| Formula | Symmetry | Case | Theory | Remark | Result | experiment |
|---|---|---|---|---|---|---|
| BaCuAs | P63/mmc | at 1 GPa | r²SCAN | - | average DOS within approximately ±0.2 eV of the Fermi level 0.070 states/eV per atom | - |
| Ga2ScAlN4 | R3m | - | PET-OMat-S (machine-learned potential) | - | E_form -0.78 eV per atom | - |
| GaIn₃Se₂Te₂ | - | two-dimensional crystal, uniaxially strained in-plane by +1%, normal to a shortest lattice vector | HSE | doubtful | E_vac − E_CBM 4.02 eV | - |
| AgLaSe₈W₂ | I4̄ | - | PET-OMat-S (machine-learned potential) | - | E_form -0.44 eV per atom | - |
| BN | - | sheet | HSE | - | computed band-gap energy 5.64 eV | - |
| AlB₄Ir₄Zn | C2/m | - | GGA-PBE | doubtful: it includes the strain energy of another functional's geometry | E_form -0.36 eV per atom | - |
| Ba2TiMnO6 | P4/mmm | - | DFT-LDA | not the ground state | mass density 6.599 g/cm³; average nearest-neighbor distance 2.093 angstrom; lattice constant a 3.917 angstrom; c 7.763 angstrom; average Ba-site bond length (12 nearest neighbors) 2.762 angstrom | - |
| SiC | Cm | +1.6% uniaxial strain along [010] | GGA-PBEsol | - | lattice constant a 10.80 angstrom; cell length b 2.950 angstrom; c 5.575 angstrom; mass density 3.051 g/cm³; average nearest-neighbor distance 1.726 angstrom; minimum first-shell distance around Si 1.841 angstrom | unstrained SiC (phase not stated): density 3.17 g/cm³ (298 K, synthetic) |
| MoNbS₄ | P2/m | - | r²SCAN+rVV10 | - | computed band-gap energy 0.00 eV | - |
| PdPtTe₂ | R3m | - | GGA-PBEsol | - | average DOS within approximately ±0.2 eV of the Fermi level 0.518 states/eV per atom; Fermi-surface average of vF 7.464 10⁵ m/s | - |
| Ruddlesden-Popper Ba2SnO4 | I4/mmm | +1.5% biaxial strain in the (001) plane | rigid-ion Morse (force field) | without LO-TO splitting | highest-frequency Γ mode without LO–TO splitting 632 cm-1 | - |
| InPS₄ | I4̄ | +1% equibiaxial strain in (001) | GGA-PBE | - | strain energy Es 0.202 meV/atom; mean in-plane normal stress in the tension-positive convention 0.167 GPa | - |
| orthorhombic CrLuO₃ | - | at 9 gigapascals | PET-OMat-S+D3(BJ) (machine-learned potential) | not the ground state; without LO-TO splitting | highest-frequency Γ mode without LO–TO splitting 714 cm-1 | - |
| Al₂GaInSb₄ | Pm | uniaxial strain ε = -1% along [001] | GGA-PBEsol | - | computed minimum direct energy gap 0.212 eV | - |
| HfP | Fm-3m | - | PET-OMAD-S (machine-learned potential) | - | B0 154 GPa | - |
| CrO₆W | P4/mmm | at 6 gigapascals | GGA-PBEsol | - | lattice constant a 3.695 angstrom; c 7.309 angstrom; mass density 5.522 g/cm³; average nearest-neighbor distance 1.817 angstrom; minimum first-shell distance around W 1.847 angstrom; first-shell W bond distance (max.) 1.887 angstrom | - |
| CNTi₂V₂ | C2/m | +1% equibiaxial strain in (001) | GGA-PBEsol | - | average DOS within approximately ±0.4 eV of the Fermi level 0.634 states/eV per atom; strain energy Es 3.330 meV/atom; mean in-plane normal stress in the tension-positive convention 4.668 GPa | - |
| vacancy-ordered double perovskite Br₆Rb₂Sn | Fm3̄m | -2.25% equibiaxial strain in (001) | CHGNet 0.3.0+D3(BJ) (machine-learned potential) | - | atomic volume 33.3 Å³/atom | - |
| zinc-blende SiGe | F-43m | -1.6% biaxial strain in the (110) plane | GGA-PBEsol | without LO-TO splitting | highest-frequency Γ mode without LO–TO splitting 420 cm-1 | Si0.5Ge0.5 (diamond-type random alloy, Fd-3m): highest zone-centre phonon 490 cm⁻¹ (film, 300 K, Raman scattering) |
| TaNbO5 | Pmc21 | +3% biaxial strain in the (010) plane | RPBE | doubtful | electron effective mass m* 1.04 mₑ | - |
| Nb₃O₉Pb₂Sn | P3̄m1 | uniaxial strain ε = -2% along [112̄0] | PET-OMAD-S (machine-learned potential) | - | atomic volume 13.1 Å³/atom | - |
| Rh2NiAgAl12 | I4/mmm | at 6 GPa | MACE-MPA-0 (machine-learned potential) | - | atomic volume 14.6 Å³/atom | - |
| B₃N₂P | P6̄m2 | - | rev-vdW-DF2 | - | E_form -0.11 eV per atom | - |
| SSeW | - | two-dimensional crystal, uniaxial ε = +1% along the shortest lattice translation | r²SCAN | - | electron effective mass m* 0.30 mₑ | - |
| NaPb₃ | P4/mmm | -0.75% equibiaxial strain in (110) | SevenNet-0 (machine-learned potential) | - | atomic volume 30.1 Å³/atom | unstrained NaPb3 (Pm-3m): volume 28.93 Å³/atom (diffraction) |
| Fe6PtMn | P4/mmm | - | PET-OMat-S (machine-learned potential) | - | minimum optical phonon frequency ω_min at the Γ point (imaginary modes negative) 119.8 cm-1 | - |
| Te₂V | Pa3̄ | - | r²SCAN | - | largest local magnetic moment (spin contribution) 2.562 μ_B | - |
| Al₃GaP₄ | P4̄3m | +0.8% equibiaxial strain in (111) | GW (G₀W₀@PBEsol) | - | computed band-gap energy 2.15 eV | - |
| cubic perovskite F₃RbZn | - | +2% equibiaxial strain in (110) | PBE+D3 | - | electron effective mass m* 0.45 mₑ | - |
| As₆Gd₅Mg₂ | Pbam | - | PBE+U | - | E_form -1.13 eV per atom | - |
| alpha-quartz SiO2 | P3221 | +1% biaxial strain in the (0001) plane, other dimensions held | GGA-PBE | doubtful: the differences between the cells may be largely numerical noise or rounding | electron effective mass m* 0.54 mₑ | SiO2 (amorphous): electron mass 0.5 m_e (film, tunnelling effective mass, thermally grown thin oxide, Fowler-Nordheim tunnelling) |
| HfO₈Sn₃ | C222 | -1.5% equibiaxial strain in (001) | r²SCAN | - | strain energy Es 3.934 meV/atom; mean in-plane normal stress in the tension-positive convention -2.863 GPa | - |